NS2 (space group P42nm, no. 102)
functional: r2SCAN+D3(BJ)
lattice constant a: 11.14 Å
lattice constant c: 3.748 Å
density: 2.233 g/cm³
mean distance to the nearest neighbour: 1.675 Å
experimental value: a = 11.25, c = 3.836 Å (single crystal, single-crystal X-ray diffraction); NS2 (phase not stated): density 2.21 g/cm³

Al2SiO5 (space group Cmcm)
functional: r2SCAN
energy of formation: -3.10 eV per atom
experimental value: Al2SiO5 (phase not stated): formation enthalpy -2590.3 kJ/mol (298 K)

BaGe3Te4 (space group Pm), +0.75% biaxial strain in the (100) plane
functional: LDA
computed band gap: 0.57 eV

GdAgS2 (space group R-3m, no. 166)
functional: r2SCAN
lowest optical phonon at the zone centre (negative if imaginary): 36.69 cm⁻¹